{"formula": "orthorhombic B1 N2 Zr4", "sg": "Cmmm", "xc": "DFT-r2SCAN", "atomic volume [Å³/atom]": 14.6}
{"formula": "orthorhombic SrSnO3", "sg": "Pnma", "expt.": "volume 13.13 Å³/atom (diffraction)", "xc": "r²SCAN+rVV10", "atomic volume [Å³/atom]": 13.1}
{"formula": "LaUO4", "sg": "Fddd", "xc": "DFT-r2SCAN", "atomic volume [Å³/atom]": 14.2}
{"formula": "orthorhombic C2 Ga1 W4", "sg": "Cmcm", "xc": "DFT-r2SCAN", "atomic volume [Å³/atom]": 12.8}
{"formula": "rhombohedral Sn2O3 (ditin trioxide)", "sg": "R-3", "xc": "r²SCAN+rVV10", "atomic volume [Å³/atom]": 16.8}
{"formula": "Sc3GeSe2", "sg": "C2/m", "xc": "r²SCAN+rVV10", "atomic volume [Å³/atom]": 20.5}
{"formula": "tetragonal Cl4 Cs2 Mg1", "sg": "I4/mmm", "case": "non-spin-polarized", "expt.": "Cl4 Cs2 Mg1 (Pnma): volume 34.72 Å³/atom (diffraction)", "xc": "DFT-r2SCAN", "atomic volume [Å³/atom]": 31.5}
{"formula": "monoclinic PbAs2O4 (lead metaarsenite)", "sg": "P21/c", "expt.": "volume 16.76 Å³/atom (diffraction)", "xc": "r²SCAN+rVV10", "atomic volume [Å³/atom]": 16.4}
{"formula": "monoclinic Ba15 F24 O4 Yb1", "sg": "Cm", "xc": "PBE0", "atomic volume [Å³/atom]": 21.2}
{"formula": "rhombohedral BaSiF6 (barium fluosilicate)", "sg": "R-3m", "expt.": "volume 13.08 Å³/atom (diffraction)", "xc": "r²SCAN+U", "atomic volume [Å³/atom]": 13.1}
{"formula": "tetragonal Mg1 Se5 Zn4", "sg": "I-4", "xc": "DFT-r2SCAN", "atomic volume [Å³/atom]": 23.4}
{"formula": "MoSi2-type Ti2Pd", "sg": "I4/mmm", "expt.": "volume 16.00 Å³/atom (diffraction)", "xc": "DFT-r2SCAN", "atomic volume [Å³/atom]": 15.9}
{"formula": "monoclinic Mg4 Se15 Te1 Zn12", "sg": "Cm", "xc": "r²SCANh", "atomic volume [Å³/atom]": 23.9}
{"formula": "CsCl-type RhZn", "xc": "MS2", "atomic volume [Å³/atom]": 13.1}
{"formula": "monoclinic Cd2 Mg2 Se1 Te3", "sg": "Cm", "xc": "r²SCAN+rVV10", "atomic volume [Å³/atom]": 32.2}
{"formula": "cubic C1 La3 Pb1", "sg": "Pm-3m", "xc": "r²SCAN+rVV10", "atomic volume [Å³/atom]": 28.4}
{"formula": "monoclinic Ga2 Mg7 Pd2", "sg": "C2/m", "xc": "DFT-r2SCAN", "atomic volume [Å³/atom]": 18.4}
{"formula": "orthorhombic As4 Ge1 Zn2", "sg": "Pnma", "xc": "DFT-r2SCAN", "atomic volume [Å³/atom]": 21.7}
{"formula": "Ag2S3", "sg": "Fdd2", "xc": "r²SCAN+rVV10", "atomic volume [Å³/atom]": 22.3}
{"formula": "monoclinic Fe12 Ge1 Nb12 Si23", "sg": "Pm", "case": "non-spin-polarized", "xc": "DFT-r2SCAN", "atomic volume [Å³/atom]": 13.1}
{"formula": "calcium-ferrite-type CaCo2O4", "xc": "DFT-r2SCAN", "atomic volume [Å³/atom]": 9.3}
{"formula": "tetragonal Gd1 La1 O2", "sg": "I41/amd", "xc": "DFT-r2SCAN", "atomic volume [Å³/atom]": 15.8}
{"formula": "orthorhombic In2 Lu1", "sg": "Cmmm", "xc": "DFT-r2SCAN", "atomic volume [Å³/atom]": 24.2}
{"formula": "orthorhombic Ca1 O4 Tm2", "sg": "Cmcm", "xc": "DFT-r2SCAN", "atomic volume [Å³/atom]": 13.4}